Computed values

[r²SCAN] Cd2AuK (R3m): volume per atom = 30.7 Å^3/atom
[r²SCAN] ZrHfC (100) surface (C2/m): CO adsorption energy (r2SCAN) = -3.042 eV
[r²SCAN] AuSc2 (012) surface (Pnma): vacuum work function = 3.43 eV
[r²SCAN] IrAg2O4 (P2/m): shear modulus = 23 GPa, modulus of elasticity = 55 GPa
[r²SCAN] BiCa2 (I4/mmm): volume per atom = 33.1 Å^3/atom [measured: volume 30.71 Å³/atom (diffraction)]
[HSE06] K3I2Br (P-3m1): theoretical bandgap = 4.86 eV
[r²SCAN] Ni9Ca5As7 (P-6): volumetric mass density = 5.93 g cm⁻³, formation energy with respect to competing phases = 50 meV atom⁻¹, cohesive energy of the solid = 4.14 eV per atom, density of states at the Fermi energy = 0.63 per eV per atom
[the study of a defect (r2SCAN, against HSE06's band edges)] Ag3Ge5P6 (I-43m), Fe_{i} defect: E_form (mid-gap Fermi level, growth conditions favoring the defect) = 2.61 eV, ΔE_f of the interstitial (E_F at mid-gap, μ of the pure element) = 1.34 eV
[r²SCAN] Hf4NiCa23O32 (110) surface (Cmmm): surface energy = 0.82 J m⁻²
[r²SCAN] Sn3AuCa3 (001) surface (Imm2): surface energy = 0.47 J m⁻²
[r²SCAN] CaSnSe2 (P4/mmm), neutral Se vacancy, Se-rich: formation enthalpy = 3.08 eV
[r2SCAN+rVV10] Sb3AsTe6 (20-5) surface (P21/m) (remark: may be polar): surface energy = 0.21 J m⁻²
[HSE06] Ca3Bi2O (Cmcm): theoretical bandgap = 0.00 eV
[HSE06] Zn3Sr2As2O2 (I4/mmm): theoretical direct gap E_g^dir = 1.55 eV, theoretical band gap in the presence of spin-orbit coupling = 1.38 eV
[r2SCAN+rVV10] Sb4S3 (11-23) surface (R-3m): surface energy = 0.49 J m⁻²
[r2SCAN+rVV10] Sb2OF8 (10-2) surface (P2/c) (remark: may be polar): surface energy = 0.32 J m⁻²
[r²SCAN] BiHgSb (P3m1): volume per atom = 31.9 Å^3/atom
[r²SCAN] 2H delafossite GaCuO2: incompressibility = 175 GPa [measured: GaCuO2 (delafossite, R-3m): bulk modulus 202 GPa (powder)]
[r²SCAN] MgLi2Si (P-43m): volumetric mass density = 1.72 g cm⁻³, formation energy with respect to competing phases = 7 meV atom⁻¹, cohesive energy of the solid = 2.66 eV per atom
[r²SCAN] L21 GaNbFe2 (110) surface (remark: on (110), next to Fe and Nb): E_a(CH4* dissociation, r2SCAN) = 0.76 eV, E_a(CH4(g) dissociative adsorption, r2SCAN) = 0.64 eV, adsorption energy ΔE_ads of CH4 dissociated into neighboring fragments, calculated with r2SCAN = -0.40 eV, E_TS(CH4 dissociation, r²SCAN) = 0.64 eV
[r²SCAN] IrYGe (Pnma): ΔH_f = -1.02 eV per atom
[r2SCAN+rVV10] Hf3PSe3 (I4132): ΔH_f = -1.50 eV per atom
[r2SCAN+rVV10] Sr-gehlenite (Al2Sr2SiO7) (P-421m): volume per atom = 13.3 Å^3/atom
[r2SCAN0] Al2Sr3O6 (R32): ΔH_f = -3.21 eV per atom [measured: Al2Sr3O6 (Pa-3): formation enthalpy -3.3303 eV/atom (298 K)]